## Ti5Mo in P4/mmm
r2SCAN+SOC results
average DOS within approximately ±0.2 eV of the Fermi level: 1.778 states/eV per atom

## AuAgCu2 in P4/mmm
PET-OMAD-S (machine-learned potential) results
modulus of rigidity (Hill average): 40.06 GPa
VRH Young's modulus: 109.9 GPa
elastic constant C11: 193.9 GPa
elastic constant C12: 106.0 GPa
elastic constant C13: 133.7 GPa
elastic constant C33: 154.6 GPa

## white tin (Sn), -2% isotropic strain within the (110) plane
DFT (r2SCAN) results
ρ(300 K): 9.3 uOhm cm
expt.: unstrained Sn (body-centred tetragonal, I41/amd): resistivity 11.5 μΩ cm (298 K)

## Pb3CdS2Se2 in R3m, -4.5% uniaxial strain parallel to [11-20]
DFT (r2SCAN) results
remark: without LO-TO splitting
maximum zone-center phonon frequency (no LO-TO splitting): 250 cm^-1

## L10 NiFe, +1% isotropic strain within the (110) plane
hybrid DFT (HSE06) results
remark: doubtful: it relaxed to a cell whose proportions differ from the given one's by over 8%
theoretical bandgap energy: 0.00 eV

## Cd3ZnSeTe3 in R3m
Stillinger-Weber (force field) results
modulus of rigidity (Hill average): 23.21 GPa
VRH Young's modulus: 60.13 GPa
elastic constant C11: 82.37 GPa
elastic constant C12: 33.67 GPa
elastic constant C13: 30.79 GPa
elastic constant C33: 85.79 GPa

## B2Ga4As3Sb3 in P3m1
DFT (r2SCAN) results
formation enthalpy: 0.11 eV atom⁻¹

## BaLuIn2 in P4/mmm
DFT-PBEsol results
average DOS within approximately ±0.2 eV of the Fermi level: 0.703 states/eV per atom
average v_F: 4.499 10⁵ m/s

## HfGeO4 in Cmmm, pressure: 5 GPa
MS-B86bl results
cell volume per atom: 10.8 Å3/atom
expt.: HfGeO4 (I41/a) at ambient pressure: volume 10.34 Å³/atom (diffraction)

## ZrNbSb in I4/mmm
optB88-vdW results
average DOS within approximately ±0.2 eV of the Fermi level: 0.584 states/eV per atom

## BeZn2STe2 in P63mc, -1.5% isotropic strain within the (11-20) plane
SCAN results
theoretical bandgap energy: 0.80 eV

## Sc2YGaN4 in C2/m, keeping the Sc2InGaN4 lattice
hybrid DFT (HSE06) results
theoretical bandgap energy: 1.56 eV

## ZnSiN2 in I-42d
SevenNet-l3i5 (machine-learned potential) results
cell volume per atom: 10.5 Å3/atom

## Ir2Si3 in P-3m1
DFT (LDA) results
min. optical phonon freq. at Γ (imag. as negative): 96.24 cm^-1

## Ti2W2Co2CuPt in Fmmm
vdW-DF3-opt2 results
average DOS within approximately ±0.4 eV of the Fermi level: 0.935 states/eV per atom
E_mix (ref. TiWCoPt and TiWCoCu, both Pmmm): 12.60 meV per atom

## CuGa3Sb2Te2 in P-4m2
DFT-PBEsol results
formation enthalpy: -0.17 eV atom⁻¹